DFT results

Experimentally, WO2 (P21/c) has a volume of 11.09 Å³/atom (diffraction). Within r2SCAN+rVV10, WO2 (I4/mmm) is found to have a volume of 9.8 Å³ per atom.

Au2 In2 Mg1 Sr1 (#164) was studied in GGA-PBEsol, where its volume equals 23.6 Å³ per atom.

RbFeO6Cl (P312) was studied in r²SCAN, where its volume equals 13.5 Å³ per atom.

Within r²SCAN, Cu2 Nb1 (#71) is found to have a volume of 13.7 Å³ per atom.

Within r²SCAN, Mo2 W1 (#69) is found to have a volume of 15.8 Å³ per atom.

Within GGA-PBEsol, MgZnO2 (P4/mmm) (1 + 1 superlattice) is found to have a volume of 9.6 Å³ per atom.

Experiment gives Ca1 Mg1 Si1 (Pnma) a volume of 22.68 Å³/atom (100 K, diffraction). Within GGA-PBEsol, Ca1 Mg1 Si1 (#186) is found to have a volume of 22.2 Å³ per atom.

In experiments on unstrained MnB (Pnma), the volume is 8.58 Å³/atom (diffraction). Within r²SCAN, FeB-type MnB (#62) (+2% isotropic strain within the (100) plane) is found to have a volume of 8.5 Å³ per atom.

GaAl5NAs5 (P3m1) was studied in HSE, where its volume equals 20.7 Å³ per atom.

In2 Ti3 W1 (#123) was studied in r2SCAN+SOC, where its volume equals 17.9 Å³ per atom.

Within r²SCAN, Cd4ZnSTe4 (R3m) (-1.5% biaxial strain in the (11-20) plane) is found to have a volume of 31.3 Å³ per atom.

Within GGA-PBEsol, Au1 Pd2 Sc1 (#123) is found to have a volume of 15.8 Å³ per atom.